compound & space group & system & method & remark & result & lab value \\
\hline
C3 N1 Nb2 V2 & R-3m, No. 166 & - & r²SCAN+SOC & - & E_f -0.72 eV atom⁻¹ & - \\
Cd1 O8 Sc4 Sr1 & P-31m, No. 162 & - & DSH & - & calculated E_g (direct) 2.938 eV & - \\
Br3 Hg1 K1 & Pm-3m, No. 221 & - & r²SCAN & - & density of states within about 0.2 eV of the Fermi energy 0.145 states/eV per atom; Voigt–Reuss–Hill shear modulus 8.90 GPa; polycrystalline Young's modulus (Hill) 24.13 GPa; C11 44.51 GPa; C12 19.75 GPa; C44 7.11 GPa & - \\
Al1 Ge1 Mo1 & I4mm, No. 107 & - & DFT-LDA & - & density of states within about 0.2 eV of the Fermi energy 0.653 states/eV per atom; mean Fermi speed 2.964 10⁵ m/s & - \\
In2Al5As4Sb3 & R3m & +0.75% uniaxial strain along [0001] & GGA-PBEsol & - & energy difference ΔE with respect to the unstrained lattice 0.460 meV per atom; applied uniaxial stress (σ > 0 for tension) 0.736 GPa & - \\
As1 Ba2 Ca1 N1 & P4/mmm, No. 123 & - & HSE & - & calculated E_g (direct) 0.280 eV & - \\
ilmenite-type ZnSiO3 & R-3 & - & PET-OMat-S (machine-learned potential) & - & V/N 9.3 Å³/atom & ZnSiO3 (C2/c): volume 11.05 Å³/atom (diffraction) \\
Ag1 Ca1 Mg1 Sr1 & P21/m, No. 11 & - & PET-MAD-S 1.6 (machine-learned potential) & - & E − E(Pm ordering) -26.76 meV per atom & - \\
C1 Si3 & P-4m2, No. 115 & - & MACE-MPA-0 (machine-learned potential) & doubtful: it relaxed to a cell whose proportions differ from the given one's by over 8% & Voigt–Reuss–Hill shear modulus 48.40 GPa; polycrystalline Young's modulus (Hill) 126.7 GPa; C11 167.6 GPa; C12 61.12 GPa; C13 91.29 GPa; C33 177.2 GPa & - \\
B2 C2 La3 O2 & C2/m, No. 12 & - & GGA-PBEsol & - & density of states within about 0.2 eV of the Fermi energy 0.292 states/eV per atom & - \\
Co2 Cu2 Ti3 & I4/mmm, No. 139 & under 6 GPa pressure & EAM (force field) & - & V/N 13.4 Å³/atom & - \\
Ba2 Cu1 Pt1 Sb2 & P-6m2, No. 187 & +1.5% (0001) biaxial strain & DFT-LDA & - & density of states within about 0.2 eV of the Fermi energy 0.510 states/eV per atom & - \\
Co4 Ir3 Pt1 & P4mm, No. 99 & - & MACE-MPA-0 (machine-learned potential) & - & lowest zone-center optical phonon frequency (negative if imaginary) 57.65 1/cm & - \\
Co1 Si1 Ta1 & P-42m, No. 111 & - & r²SCAN+rVV10 & - & reflectance at 589 nm 47.53 %; n at 589 nm 4.700; extinction coefficient at 589 nm 1.828; extinction coefficient at 193 nm 2.914 & - \\
Cu3 Mo1 Ni3 Ru1 & Aem2, No. 39 & - & GGA-PBEsol & - & V/N 11.8 Å³/atom & - \\
Al4 As4 In1 Sb1 & I-4m2, No. 119 & using the GaAl4As4Sb cell parameters & GGA-PBEsol & - & calculated E_g (direct) 0.924 eV & - \\